First-principles data

According to PBE0, the magnesium zirconium oxide Mg<sub>2</sub>Zr<sub>3</sub>O<sub>8</sub> [C2/m, No. 12] has a lowest q = 0 optical phonon frequency ν<sub>opt</sub> (minus sign if imaginary) of 99.38 cm⁻¹.
According to PET-OMat-S (machine-learned potential), KAg<sub>4</sub>NBr<sub>2</sub> [R-3m, No. 166] has a formation energy per atom of -0.07 eV/atom.
According to PET-OMat-S (machine-learned potential), Li5AuCu4 [Cmmm] has a V/N of 13.5 Å3/atom.
At the LDA level, L10 TaIr (+1.5% uniaxial deformation along [100]) (remark: without LO-TO splitting) shows an ω<sub>max</sub>(Γ) of 184 cm⁻¹.
At the HSE level, MgZnO2 [P4/mmm] (+1% uniaxial strain along [110], other dimensions held) shows a calculated band gap E<sub>g</sub> of 3.37 eV. Measurements on Mg0.5Zn0.5O (alloy) find a band gap of 4.5 eV (film, metastable solid solution).
At the r²SCAN level, wurtzite GaN [P63mc] (+1% biaxial strain in the (10-10) plane) shows a V/N of 11.5 Å3/atom. In experiments on unstrained GaN (P63mc), the volume is 11.52 Å³/atom (diffraction).
According to GGA-PBEsol, the silver rhodium selenide AgRhSe<sub>2</sub> [R3m, No. 160] (in the unit cell of KRhSe<sub>2</sub>) has a mean density of states in a window of roughly ±0.2 eV centred on E<sub>F</sub> of 0.271 states/eV per atom and a Fermi velocity averaged over the Fermi surface of 2.157 10⁵ m/s.
At the PET-OMAD-S (machine-learned potential) level, Mg<sub>2</sub>SnS<sub>3</sub>O [Cm, No. 8] (+1.8% shear deformation between [001] and [010]) shows an elastic strain energy of 0.384 meV per atom and a tangential stress of 0.319 GPa.
At the PET-OMat-S+D3(BJ) (machine-learned potential) level, C6N4 [P21/c] (at 0.5 GPa) shows a V/N of 14.8 Å3/atom.
According to HSE, the calcium cadmium oxide CaCdO<sub>2</sub> [R-3m, No. 166] (remark: doubtful: it includes the strain energy of another functional's geometry) has a formation energy per atom of -2.06 eV/atom.
At the rVV10 level, the calcium aluminum sulfide CaAl<sub>2</sub>S<sub>4</sub> [R-3m, No. 166] shows a lowest q = 0 optical phonon frequency ν<sub>opt</sub> (minus sign if imaginary) of 57.47 cm⁻¹.
According to HSE, K<sub>5</sub>H<sub>4</sub>F [C2/m, No. 12] has a mass per unit volume of 1.655 g/cm³, an avg. NN distance r<sub>NN</sub> of 2.766 angstrom, a lattice constant a of 13.13 angstrom, a lattice constant b of 3.956 angstrom, a c-axis lattice parameter of 9.703 angstrom and a β angle of the conventional unit cell of 119.5 deg.